Calculations on rock-salt InN (+0.75% uniaxial deformation along [001]) with GFN1-xTB (tight binding) yield a mean atomic volume of 14.4 Å³/atom. Experiment gives unstrained InN (P63mc) a volume of 15.39 Å³/atom (diffraction).
Calculations on Ag₂H (space group P-3m1) with PBE+D3 yield a mean atomic volume of 12.3 Å³/atom.
With CHGNet 0.3.0 (machine-learned potential), we obtain for VN (space group P6₃mc) (at 8 GPa) (remark: doubtful: it relaxed to a cell whose proportions differ from the given one's by over 8%) a mean atomic volume of 10.2 Å³/atom. Experimentally, VN (Fm-3m) at ambient pressure has a volume of 8.82 Å³/atom (293 K, diffraction).
With PBEsol, we obtain for AuNaCl₂ (space group Amm2) a mean atomic volume of 21.5 Å³/atom.